DFT results

crystal & symmetry & system & theory & remark & V/N [A^3/atom] & experiment \\
\hline
rutile-type RuO$_2$ & - & - & DFT-PBEsol & - & 10.3 & volume 10.45 Å³/atom (diffraction) \\
monoclinic NpSi$_2$ & C2/c, No. 15 & uniaxially strained by +3.6% along [010] & MACE-MPA-0 (machine-learned potential) & - & 18.7 & - \\
trigonal TiCo$_2$NiSi$_5$ & P3m1, No. 156 & uniaxially strained by +1.6% along [11$\bar{2}$0] & SCAN & - & 13.2 & - \\
CdHgBeTe3 & I4mm & at 1 GPa & DFT-r2SCAN & - & 25.3 & - \\
rhombohedral CdHg$_3$Zn$_3$Te$_7$ & R3m, No. 160 & (0001) plane strained biaxially by -2.4% & DFT-PBEsol & - & 30.7 & - \\
tetragonal CaPdCuGa$_2$ & I$\bar{4}$m2, No. 119 & under 5 GPa pressure & DFT-r2SCAN & - & 17.3 & - \\
trigonal KMgBiI$_6$ & P312, No. 149 & (0001) plane strained biaxially by +1.5% & DFT-PBEsol & - & 43.3 & - \\
TiSnTaSe6 & P3m1 & - & rVV10 & - & 24.2 & - \\
cubic Cs$_2$NaSmCl$_6$ & Fm$\bar{3}$m, No. 225 & - & SCAN+rVV10 & - & 30.6 & - \\
CO$_2$-III & - & - & HSE06+D3 & doubtful: two programs disagree under rVV10 & 15.2 & CO2 (Pa-3): volume 14.82 Å³/atom (150 K, diffraction) \\
monoclinic Hf$_3$TaS$_2$Te$_5$Se & Pm, No. 6 & (010) plane strained biaxially by +1.5% & rVV10 & - & 28.6 & - \\
tetragonal CoPt$_7$Si$_2$ & I4/mmm, No. 139 & - & MACE-MPA-0 (machine-learned potential) & - & 15.3 & - \\
tetragonal Rh$_4$CuZnGa$_2$ & P4/mmm, No. 123 & P4/mmm ordering, 100% unlike pairs & DFT-PBEsol & - & 13.2 & - \\
hexagonal Ba$_4$PdCuZn$_2$ & P$\bar{6}$m2, No. 187 & - & r²SCAN+D3(BJ) & - & 37.0 & - \\
monoclinic Zr$_2$PtNi & P2$_1$/m, No. 11 & - & PET-OMat-S (machine-learned potential) & - & 18.1 & - \\
orthorhombic InAl$_5$P$_6$ & C222, No. 21 & (001) plane strained biaxially by -1.5% & DFT-r2SCAN & - & 20.9 & - \\
chalcopyrite CdSnP2 & I-42d & +1.5% biaxial strain in the (001) plane & DFT-HSE06 & - & 25.8 & - \\
orthorhombic ordered PbCdSe$_{0.5}$Te$_{1.5}$ & Pmm2, No. 25 & - & PET-MAD-S 1.6 (machine-learned potential) & - & 30.3 & - \\
rhombohedral RbErS$_2$ & R$\bar{3}$m, No. 166 & uniaxially strained by -2% along [1$\bar{1}$00] & SevenNet-0 (machine-learned potential) & - & 27.0 & unstrained RbErS2 (R-3m): volume 26.67 Å³/atom (293 K, diffraction) \\
orthorhombic V$_6$Cr$_5$Tl & Immm, No. 71 & - & DFT-r2SCAN & - & 13.1 & - \\
rhombohedral Zn$_6$Sn & R$\bar{3}$m, No. 166 & - & DFT-PBEsol & - & 16.6 & - \\
NO2 & P-1 & at 4.5 GPa & HSE06+D3 & - & 10.8 & NO2 (P21/c) at ambient pressure: volume 13.54 Å³/atom (228 K, diffraction) \\
hexagonal Mg$_2$LaZnSb$_3$ & P6$_3$/mmc, No. 194 & - & DFT-PBEsol & - & 29.5 & - \\
cubic TaIrCo$_4$ & F$\bar{4}$3m, No. 216 & (001) plane strained biaxially by -1.5% & DFT-r2SCAN & doubtful & 12.1 & - \\
tetragonal FePt$_{12}$In$_3$ & P4/mmm, No. 123 & - & MACE-MPA-0 (machine-learned potential) & - & 16.2 & - \\
Ti2Sn & P63/mmc & -1.5% uniaxial strain along [11-20] & DFT-r2SCAN & - & 18.0 & unstrained Ti2Sn (P63/mmc): volume 17.81 Å³/atom (diffraction) \\
orthorhombic Y$_4$PtGa$_3$ & Imm2, No. 44 & under 2 GPa pressure & PET-MAD-S 1.6 (machine-learned potential) & - & 22.9 & - \\
tetragonal HfAuGeSi & P4/nmm, No. 129 & - & DFT-PBEsol & - & 17.1 & - \\
cubic SrSiS$_3$ & Pm$\bar{3}$m, No. 221 & - & TM & - & 19.8 & - \\
orthorhombic Y$_3$SiN & Cmcm, No. 63 & (001) plane strained biaxially by -1% & PET-OMat-S (machine-learned potential) & - & 20.7 & - \\
trigonal Fe$_6$O & P$\bar{3}$1m, No. 162 & - & PET-OMat-S (machine-learned potential) & - & 13.9 & - \\
orthorhombic CoCu$_3$ & Cmmm, No. 65 & - & DFT-r2SCAN & - & 11.4 & - \\